Calculated properties

* In3PAsSb in Cm: DFT (PBEsol) formation energy from the elements -0.13 eV atom⁻¹
* tetragonal ordered AuAl₁.₂₅In₀.₇₅ in P4̄2m, No. 111: PET-OMat-S (machine-learned potential) volume per atom 20.7 Å³/atom
* hexagonal ScAlCO in P6₃mc, No. 186: hybrid DFT (HSE06) theoretical min. direct gap 3.515 eV
* tetragonal Nb₂S₅ in I4/mmm, No. 139: SevenNet-l3i5 (machine-learned potential) volume per atom 35.4 Å³/atom
* rhombohedral TiSiO₄ (titanium orthosilicate) in R3m, No. 160: HSE06+D3(BJ) theoretical band-gap energy 5.32 eV
* tetragonal GaSr₂VO₆ in P4/mmm, No. 123: PET-MAD-S 1.6 (machine-learned potential) (remark: without LO-TO splitting) top zone-centre optical mode 730 1/cm
* L10 PdPt in P4/mmm, No. 123: MACE-MPA-0 (machine-learned potential) energy relative to the R3̄m ordering 9.435 meV atom⁻¹
* GeSi3O8 in Immm, -4.5% uniaxial strain along [010], other dimensions held: DFT (PBEsol) theoretical band-gap energy 4.12 eV
* monoclinic AlInGa₄As₆ in Cm, No. 8: PBE+D3(BJ) volume per atom 23.9 Å³/atom
* SnSSe, isolated sheet: HSE03 theoretical min. direct gap 2.010 eV
* MgZn2O3 in Cm, +1.5% biaxial strain in the (001) plane: HSE06@PBE theoretical band-gap energy 3.41 eV [experiment: MgZn2O3 (alloy, P63mc): band gap = 3.99 eV (film, optical transmission)]
* monoclinic SnCd₃Se₂Te₂ in C2/m, No. 12, +2% biaxial strain in the (001) plane: DFT (PBEsol) D(E) averaged from about 0.2 eV below to about 0.2 eV above EF 0.129 states/eV per atom, strain energy Es 5.781 meV atom⁻¹, half-trace of the in-plane stress tensor (compression negative) 1.867 GPa
* trigonal Co₂NiSi₆ in P3̄m1, No. 164, -1.5% biaxial strain in the (0001) plane: DFT (PBEsol) D(E) averaged from about 0.2 eV below to about 0.2 eV above EF 0.238 states/eV per atom, half-trace of the in-plane stress tensor (compression negative) -5.383 GPa
* HfSi5N8 in I-4: MACE-MPA-0 (machine-learned potential) (remark: without LO-TO splitting) top zone-centre optical mode 916 1/cm
* hexagonal NbN (niobium nitride) in P6₃mc, No. 186: PET-OMAD-S (machine-learned potential) E − E_rocksalt 303.7 meV atom⁻¹
* monoclinic Zr₃Si₃N₈ in Pm, No. 6: WC effective mass of electrons 0.83 m_0